Computed values

At the r²SCAN+D4 level, GaSb shows a volume per atom of 28 Å^3/atom.

According to rVV10, Mo₃S₄Se₂ (P3m1, No. 156) has a volume per atom of 19 Å^3/atom.

At the PET-MAD-S 1.6+D3(BJ) (machine-learned potential) level, K₃CsFr₂Cl₆ (C2/m, No. 12) shows a volume per atom of 37 Å^3/atom.

At the HSE06 level, V₂ZrN₃ (P4/nmm, No. 129) shows a volume per atom of 10 Å^3/atom.

At the TM level, AlAgGeS₄ (I-4, No. 82) shows a volume per atom of 21 Å^3/atom.

According to LDA, Y2BiO2 (I4/mmm) has a volume per atom of 19 Å^3/atom.

According to PBEsol+D3(BJ), CdCsP (P-6m2, No. 187) has a volume per atom of 30 Å^3/atom.

At the BEEF-vdW level, HfAg₂P₂ (P-3m1, No. 164) shows a volume per atom of 19 Å^3/atom.

According to r2SCAN, MoTa₄ (R-3m, No. 166) (+2.25% [11-20] uniaxial strain) has a volume per atom of 18 Å^3/atom.

At the PBEsol level, Au₂MgCaBa (I-4m2, No. 119) shows a volume per atom of 27 Å^3/atom.

According to PBEsol, In₂ZnRh₂La (Cccm, No. 66) has a volume per atom of 20 Å^3/atom.

According to r2SCAN, delafossite CuGaO2 (R-3m) (+0.8% uniaxial strain along [0001]) has a volume per atom of 11 Å^3/atom. When unstrained CuGaO2 (R-3m) is measured, the volume is 11.32 Å³/atom (diffraction).

At the HSEsol level, GePb₃C₃Sn (Cm, No. 8) shows a volume per atom of 20 Å^3/atom.

At the optB88-vdW level, Zn₃YMg₂ (P4/mmm, No. 123) shows a volume per atom of 19 Å^3/atom.

According to SevenNet-l3i5 (machine-learned potential), Mn₃Mg₂O₈ (P6₃mc, No. 186) has a volume per atom of 11 Å^3/atom.

According to PBEsol, Al₃Ga₃P₂Sb₄ (P3m1, No. 156) (+1.5% [11-20] uniaxial strain) has a volume per atom of 26 Å^3/atom.